Calculated properties

1. Ge-I: BLYP average volume per atom 25.5 Å3/atom; vs experiment: volume 22.64 Å³/atom (298 K, diffraction)
2. pyrochlore La2Hf2O7 (space group Fd-3m, no. 227): vdW-DF3-opt2 cell length a 10.760 angstrom; vs experiment: a = 10.764 Å (pyrochlore, powder, calcined at 1300 °C, synchrotron XRD)
3. FeOCl (space group Pmmn, no. 59): vdW-DF3-opt2 ΔH_f -1.20 eV atom⁻¹; vs experiment: formation enthalpy -407.1 kJ/mol (298 K)
4. Na2ZnSn2S6 (space group Fdd2, no. 43): HSE06 average volume per atom 26.2 Å3/atom; vs experiment: volume 25.28 Å³/atom (293 K, diffraction)
5. alpha-Na2B4O7: PBEsol average volume per atom 11.4 Å3/atom; vs experiment: volume 10.13 Å³/atom (diffraction)
6. 1T-PtS2: PBEsol maximum Gamma-point phonon wavenumber with the LO-TO correction 327 cm⁻¹
7. chalcopyrite AgGaS2 (space group I-42d): PBE0 second-order elastic constant C33 79.4 GPa, second-order elastic constant C44 28.8 GPa, second-order elastic constant C66 33.9 GPa; vs experiment: C33 75.8 GPa (chalcopyrite, Brillouin scattering), C44 24.1 GPa (chalcopyrite, Brillouin scattering), C66 31.4 GPa (average of published measurements)
8. CoSb3 (space group Im-3): HSE06+D3 second-order elastic constant C33 237 GPa, second-order elastic constant C44 64.6 GPa, second-order elastic constant C66 64.6 GPa
9. thortveitite-type Mn2P2O7 (space group C2/m, no. 12): B3LYP (remark: of the electrons alone, at long wavelengths) index of refraction (n) 1.70, birefringence δ 0.0246; vs experiment: refractive index 1.695 (at 589 nm)
10. Mg7Si4O14(OH)2 (space group C2, no. 5): HSEsol compression modulus 151 GPa; vs experiment: Mg1.75SiH0.5O4 (alloy, hydrous wadsleyite, Imma): bulk modulus 153 GPa (single crystal, isothermal, K' fixed at 4, high-pressure X-ray diffraction)
11. rock-salt KBr: LDA calculated direct band gap 4.32 eV; vs experiment: band gap 7.5 eV (rock-salt, approximate)
12. LaRhO3 (space group Pnma, no. 62): PBE ΔH_f -2.12 eV atom⁻¹
13. Cr2(SO4)3 (space group R-3, no. 148): revPBE spin magnetic moment of Cr 2.42 μ_B
14. Ce3Ga3Ge2O10S3 (space group P-62c, no. 190): rev-vdW-DF2 net spin moment 0.14 μ_B/atom
15. HgCl2 (space group Pnma, no. 62): r2SCAN0 ΔH_f -0.84 eV atom⁻¹; vs experiment: formation enthalpy -224.3 kJ/mol (orthorhombic)
16. Zr2SnC MAX phase: r2SCAN ΔH_f -0.88 eV atom⁻¹